Calculated properties

At the PBEsol level, tetragonal CuInSiTe4 (space group I-4) shows a softest optical mode frequency at q = 0 (negative if unstable) of 51.77 cm⁻¹.
At the r2SCAN+rVV10 level, orthorhombic SnO (space group Pca2_1) shows a computed Eg of 1.9 eV. When SnO (P4/nmm) is measured, the band gap is 0.7 eV.
According to PET-OMat-S (machine-learned potential), rhombohedral SrTl2Sb2 (space group R-3m) has a ΔHf of -0.3 eV/atom.
At the r2SCAN level, orthorhombic Ta2TiVC4 (space group Pmm2) shows an electronic DOS in a window of about ±0.2 eV centered on the Fermi energy of 0.749 states/eV per atom.
At the r2SCAN+D3(BJ) level, Ca2AlNO2 (space group Cmc21) (remark: without LO-TO splitting) shows a highest Γ-point phonon frequency of 832 cm⁻¹.
At the HSE06 level, monoclinic ordered Hg0.5Zn0.5PbTe2 (space group C2/m) shows an electronic DOS in a window of about ±0.2 eV centered on the Fermi energy of 0.084 states/eV per atom.
At the r2SCAN level, monoclinic ordered PbCdS1.5Te0.5 (space group Cm) (-0.8% uniaxial strain along [010]) (remark: doubtful: this method may have relaxed the cell to another structure than the given one) shows a computed minimum direct band gap of 1.486 eV.
According to EAM (force field), tetragonal Ti2TaPd (space group P4/mmm) has a bulk modulus B0 of 147 GPa.
According to r2SCAN, Ca2RhNiZn (space group Imm2) (at 3 GPa) (remark: without LO-TO splitting) has a highest Γ-point phonon frequency of 230 cm⁻¹.
According to PBEsol, orthorhombic HfWSi (space group Fmmm) has a resistivity ρ at 300 K of 44 μΩ-cm.
At the SCAN level, BeTe (space group F-43m) shows a cell volume per atom of 22 Å^3/atom.
At the GLLB-SC level, cubic Ge3N4 (space group I-43d) shows a computed minimum direct band gap of 3.300 eV.
According to OFR2, tetragonal CaRu2Zn2B (space group P4/mmm) has a ΔHf of -0.2 eV/atom.
At the HSE06 level, cubic Cs2NaZnF6 (space group Fm-3m) (at 4 GPa) shows a softest optical mode frequency at q = 0 (negative if unstable) of -271.3 cm⁻¹.
At the r2SCAN level, hexagonal ZrAgIn (space group P6_3/mmc) shows an electronic DOS in a window of about ±0.2 eV centered on the Fermi energy of 0.744 states/eV per atom.
According to r2SCAN+D3(BJ)+SOC, hexagonal WTiRu6 (space group P-6m2) has a cell volume per atom of 14 Å^3/atom.
At the PET-MAD-S 1.6 (machine-learned potential) level, Sc4SSe5 (space group C2/m) shows a ΔHf of -1.9 eV/atom.
At the HSE03 level, rhombohedral RbAcSeTe (space group R3m) shows a computed Eg of 2.6 eV.
At the LDA level, omega-Nb (space group P6/mmm) shows a cell volume per atom of 17 Å^3/atom. Measurements on Nb (Im-3m) find a volume of 18.56 Å³/atom (diffraction).
At the PBEsol+SOC level, Lu2In (space group P63/mmc) (on the lattice of Y2In) shows an electronic DOS in a window of about ±0.2 eV centered on the Fermi energy of 1.150 states/eV per atom.
At the r2SCAN level, monoclinic AlGeP (space group Cm) (remark: doubtful) shows a relative permittivity εr (electronic contribution, averaged over directions) of 9.817 and a mean long-wavelength refractive index of 3.133.
At the HISS level, Cd2PbS2Te (space group Imm2) shows an electron band mass of 0.37 mₑ.
At the WC level, cubic Ba2AuP (space group Fm-3m) shows a computed Eg of 0.6 eV.
According to PBEsol, hexagonal WN (space group P6_3/mmc) has an electronic DOS in a window of about ±0.2 eV centered on the Fermi energy of 0.391 states/eV per atom, a Fermi velocity averaged over the Fermi surface of 8.153 10⁵ m/s, a Drude ħω_p (rms average over x, y and z) of 8.729 eV, an ab-plane unscreened plasma frequency of 9.493 eV, a c-axis Drude plasma frequency of 6.955 eV and a (ρλ)_avg over directions of 5.794 10⁻¹⁶ Ω m².